Calculations on In3PAsSb (space group P3m1) with PBE0 yield a calculated smallest direct gap of 0.443 eV. Calculations on rhombohedral MgCdSnGeO6 (space group R3) (+3% equibiaxial strain in (0001), other strain components zero) with PBE0@PBE yield a calculated smallest direct gap of 3.435 eV. With HSE06@PBE, we obtain for hexagonal Ba2H3NO6 (space group P-62m) (uniaxial strain ∥ [0001]: +2%) a calculated smallest direct gap of 4.512 eV. With hybrid DFT (HSE06), we obtain for tetragonal tungsten triselenide (space group P4/ncc) a calculated smallest direct gap of 0.938 eV. Calculations on orthorhombic K2AgBi (space group Cmcm) (uniaxial strain ∥ [100]: -1.5%) with HSE06@PBE yield a calculated smallest direct gap of 1.499 eV. Calculations on BeZnS2 (space group P3m1) (+3% biaxial strain in the (0001) plane, other dimensions held) with HSE06@PBE yield a calculated smallest direct gap of 4.093 eV. With GW (G0W0 from PBE), we obtain for rhombohedral InSbSe2Te (space group R3m) (-2% (0001) biaxial strain) (remark: doubtful: the step to a band edge, which was taken from another method's bands, may not hold here) a calculated smallest direct gap of 0.398 eV. Calculations on Ga2PAs (space group Pmn21) (-2% biaxial strain in the (001) plane) with HSE06@PBE yield a calculated smallest direct gap of 2.013 eV. As measured, GaP0.5As0.5 (alloy, F-43m) has a smallest direct gap of 2.04 eV (polycrystal, 1e+17 carriers per cm³, 300 K, electroreflectance). With WC, we obtain for orthorhombic La3ReO8 (space group Cmcm) (under +3.38% shear between [010] and [100]) a calculated smallest direct gap of 1.910 eV. Calculations on rock salt aluminium nitride (-0.8% (111) biaxial strain) with hybrid DFT (HSE06) yield a calculated smallest direct gap of 7.553 eV. As measured, AlN (F-43m) has a smallest direct gap of 5.93 eV (film, spectroscopic ellipsometry). With RPBE, we obtain for monoclinic Pb6CdZnSe8 (space group P2/m) (+3% equibiaxial strain in (001), other strain components zero) a calculated smallest direct gap of 0.736 eV. Calculations on cubic lead(II) titanate (space group Pm-3m) with HSEsol yield a calculated smallest direct gap of 2.719 eV.